DFT results

1. Nb2InC MAX phase (P63/mmc), +0.75% biaxial strain in the (11-20) plane: DFT-PBEsol average volume per atom 16 Å³ per atom
2. LaNiHgSi (Cmmm): DFT (r2SCAN) average volume per atom 21 Å³ per atom
3. S1 Se1 W1 (P-6m2), P-6m2 order with 30% unlike pairs: PBE+D3(BJ) average volume per atom 19 Å³ per atom
4. ordered In<sub>0.75</sub>Ga<sub>0.25</sub>Se<sub>0.75</sub>S<sub>0.25</sub> (P3m1), at 8 GPa: DFT (LDA) average volume per atom 22 Å³ per atom
5. Nb3RuN4 (P3m1), +1.5% biaxial strain in the (0001) plane: DFT-PBEsol average volume per atom 11 Å³ per atom
6. Au2 Hf1 (I4/mmm), at 2 GPa: DFT-PBEsol average volume per atom 18 Å³ per atom
7. NbWAl10 (R-3): PET-OMat-S (machine-learned potential) average volume per atom 16 Å³ per atom
8. B2 RuAl, +2.4% biaxial strain in the (001) plane: DFT (r2SCAN) average volume per atom 14 Å³ per atom [lab value: unstrained RuAl (Pm-3m): volume = 13.39 Å³/atom (diffraction)]
9. Nb1 O5 Ta1 (P1): MACE-MPA-0 (machine-learned potential) average volume per atom 14 Å³ per atom
10. Hf1 O8 Ti2 V1 (Cmmm), +1.6% biaxial strain in the (010) plane: DFT (LDA) average volume per atom 11 Å³ per atom
11. TiVO4 (I-4m2), started as F222: PET-OMat-S (machine-learned potential) average volume per atom 12 Å³ per atom
12. LuFeAl2O6 (P4/mmm), at 2.5 GPa: DFT-PBE average volume per atom 10 Å³ per atom
13. Al1 Se4 V1 (I-4), +2.4% biaxial strain in the (001) plane: PET-OMAD-S+D3(BJ) (machine-learned potential) average volume per atom 24 Å³ per atom
14. otavite (CdCO<sub>3</sub>) (R-3c): rVV10 average volume per atom 12 Å³ per atom [lab value: volume = 11.39 Å³/atom (diffraction)]
15. ordered CoGe<sub>0.5</sub>Si<sub>0.5</sub> (P2<sub>1</sub>), +2.4% uniaxial strain along [001]: DFT-PBEsol average volume per atom 11 Å³ per atom
16. As2 In4 N1 P1 (Cm): PET-OMat-S (machine-learned potential) average volume per atom 25 Å³ per atom